When orthorhombic CuLuO3 in Pbcm, orthorhombic is calculated with r2SCAN+U, the volume is 11.6 Å³/atom.
When monoclinic NbO2 in P21/c, monoclinic is calculated with DFT (r2SCAN), the volume is 11.7 Å³/atom. In the lab, NbO2 (I41/a) shows a volume of 11.69 Å³/atom (diffraction).